Formula & Space group & Case & lab value & Method & Result \\
\hline
Nd3GaTe2 & C2/m & - & - & hybrid DFT (HSE06) & formation energy per atom -1.4 eV per atom \\
Ga2O6Sr3 & #139 & - & - & Boltzmann equation in r2SCAN & ratio of coherence conductivity κ_c to total lattice thermal conductivity κ_L at 300 K (BTE with the r2SCAN functional) 9.69 %; κ_ph anisotropy (most conductive over least conductive direction) at T = 300 K in r2SCAN 1.37; lowest directional κ_L at 300 K (r2SCAN) 4.52 W/m-K; mean phonon Γ/ω (r2SCAN, 300 K) 3.0 %; orientation-averaged phonon thermal conductivity at 300 K from r²SCAN Boltzmann transport calculations 5.64 W/m-K \\
ScIn2S4 & R-3m & - & - & DFT (r2SCAN) & ω_log (r2SCAN) 9.1 meV; defect-free London length λ_L with the r2SCAN functional 129 nm; clean-limit coherence length (r2SCAN) 24 nm; r2SCAN superconducting gap anisotropy on the Fermi surface 47 %; λ⟨ω²⟩ (r2SCAN) 249 meV² \\
AsF6Hg3 & #162 & - & - & a learned potential, harmonic, on a structure that the potential relaxed and DFT didn't & frequency of the softest zone-centre optic mode with a machine-learning interatomic potential (negative when imaginary) -12 cm^-1; highest Γ-point phonon frequency without LO-TO splitting (machine-learning potential) 716 cm^-1; phonon ω_min over cell-doubling q (ML potential, < 0 if imaginary) -12 cm^-1; highest phonon frequency from a machine-learned interatomic potential 733 cm^-1 \\
LiZnInF6 & P321 & - & - & DFT (r2SCAN) & magnetic moment per atom 0.0 μB/atom \\
orthorhombic GaLiS2 & - & - & - & DFT (r2SCAN) & electronic dielectric constant 4.54; lowest optical phonon frequency ω_opt(Γ) 79 cm^-1; highest phonon frequency at Γ with the non-analytical term correction 443 cm^-1; average polar-mode frequency ⟨ω⟩ 270 cm^-1 \\
Al4C4Th & #87 & - & - & DFT (r2SCAN) & mean atomic volume 13 Å3/atom \\
LiInS2 & Pna21 & - & band gap 3.56 eV (295 K, optical transmittance) & hybrid DFT (HSE06) & computed band gap 3.4 eV \\
As2BaCu2 & #139 & - & - & DFT (r2SCAN) & electron-phonon resistivity at 300 K 50 μΩ·cm \\
Ba2Mg2Sb3 & #12 & - & - & hybrid DFT (HSE06) & computed band gap 0.7 eV \\
As2Ni2O8Sr & #148 & (0001) facet & - & r2SCAN+U & surface formation energy 0.5 J m⁻² \\
Al2Ca3O6 & #148 & - & - & PBE0 & computed band gap 5.7 eV \\
alpha-Si4Zr5 & - & - & - & DFT (r2SCAN) & principal plasma energy ratio ħω_p,mid/ħω_p,max 1; solar absorptivity of a planar surface 48 %; luminous transmittance in daylight (10 nm film) 24 %; plasmonic quality factor −ε_1/ε_2 at 633 nm 0.00; reflectance R at λ = 633 nm 49 %; polarised reflectance contrast ΔR at 633 nm 4 points \\
As3FMg5O12 & #176 & - & - & DFT (r2SCAN) & energy of the next band above the CBM at the same k-point, relative to the CBM 2.10 eV; closest approach in energy of the top valence band to the next lower band around the VBM 0.00 eV; minimum eigenvalue of the hole effective-mass tensor 3.80 mₑ; largest principal effective mass of holes 15.31 mₑ; energy separation between the VBM and the opposite-spin valence band edge 0.00 eV; energy separation to the next band at the valence band maximum 0.00 eV \\
Zn2Ge2As3P & C2 & - & - & DFT (r2SCAN) & magnetic moment per atom 0.0 μB/atom \\
ZrAu & Cmcm & - & - & optB86b-vdW & magnetic moment per atom 0.0 μB/atom \\